Computed values

DFT-LDA run on yttrium oxide(0001) (R-3c, #167), film 12.7 angstroms in thickness finished: computed smallest direct gap = 2.572 eV [measured: bulk Y2O3 (Ia-3): band gap 5.6 eV (approximate)]
DFT-LDA run on Zr2Se3S (Cm, #8), nanosheet, 2-layer finished: computed smallest direct gap = 0.236 eV
PBE0@PBE run on magnesium zinc oxide (MgZn3O4) (Cm, #8), (010) surface plane, film 6.5 angstroms in thickness finished: computed smallest direct gap = 4.338 eV [measured: MgZn3O4 (alloy, P63mc): band gap 3.83 eV (film, optical absorption)]
HSE06 hybrid DFT run on LiAlH4 (P-43m) finished: computed smallest direct gap = 6.572 eV
HSE06@PBE run on wurtzite MgS (P63mc), (10-10) surface, 13.9 Å film finished: computed smallest direct gap = 4.294 eV
rSCAN run on CaCdAsBr (P-6m2) finished: computed smallest direct gap = 0.226 eV
HSE06@PBE run on 4H-tin disulfide (P63mc, #186), nanosheet, 2-layer finished: computed smallest direct gap = 2.470 eV [measured: bulk SnS2 (P-3m1): smallest direct gap 2.88 eV (optical measurement)]
vdW-DF-C09 run on sodium lanthanum telluride (NaLaTe2) (R-3m, #166), (10-10) surface plane, film 7.9 angstroms in thickness finished: computed smallest direct gap = 1.621 eV
PBE0@PBE run on Al2Si2O7 (C2/c, #15) finished: computed smallest direct gap = 7.960 eV
GLLB-SC run on rhombohedral tungsten disulfide, nanosheet, 1L finished: computed smallest direct gap = 2.524 eV [measured: bulk WS2 (3R, R3m): smallest direct gap 2.06 eV (77 K, A exciton transition energy, exciton binding not added)]
DFT (PBEsol) run on Pt3Ti3Ge2Si(11-20) (P3m1, #156), film 8.4 angstroms in thickness (remark: doubtful: the gap is so narrow that the bands may be crossed or inverted) finished: computed smallest direct gap = 0.092 eV
optB88-vdW run on strontium fluoride, film, in (110) orientation,, slab thickness of about 8 Å finished: computed smallest direct gap = 5.590 eV
r2SCAN+rVV10 run on scandium aluminum nitride (ScAlN2) (P3m1, #156) finished: computed smallest direct gap = 3.700 eV
HSE06@PBE run on Sr2CN2Cl2(100) (C2/m, #12), film 9.5 angstroms in thickness finished: computed smallest direct gap = 4.512 eV
LAK run on germanium diselenide(110) (I-42d, #122), film 15.0 angstroms in thickness finished: computed smallest direct gap = 1.869 eV [measured: bulk GeSe2 (P21/c): band gap 2.74 eV (at an unstated temperature)]
HSE06 hybrid DFT run on ZnHgSSe(11-20) (P3m1, #156), film 8.0 angstroms in thickness finished: computed smallest direct gap = 2.198 eV
HSE06@PBE run on ferroelectric sodium nitrite finished: computed smallest direct gap = 4.538 eV [measured: optical gap 3.14 eV (single crystal, 298 K, approximate, optical absorption edge)]
HSE06@PBE run on Bi2OS2 (P4/nmm, #129) finished: computed smallest direct gap = 1.237 eV [measured: band gap 0.99 eV (tetragonal layered, CeOBiS2 type, powder, diffuse reflectance)]
LAK run on strontianite (SrCO3) (Pnma) finished: computed smallest direct gap = 5.096 eV
HSE06@PBE run on thortveitite-type cadmium pyroarsenate finished: computed smallest direct gap = 3.536 eV
DFT (PBE) run on MoZrTeO8 (P3m1, #156), nanosheet, 2-layer finished: computed smallest direct gap = 3.228 eV
HSE06@PBE run on BC2N(110) (P2221, #17), film 5.1 angstroms in thickness finished: computed smallest direct gap = 2.729 eV
HSE06@PBE run on Hf3S5Se (Cm, #8), nanosheet, 1L finished: computed smallest direct gap = 2.047 eV [measured: bulk Hf3S5Se (alloy, P-3m1): band gap 1.73 eV (300 K, optical absorption edge)]
DFT (PBEsol) run on zincblende SiGe(110) (F-43m, #216), H-terminated 15.7 Å slab finished: computed smallest direct gap = 0.768 eV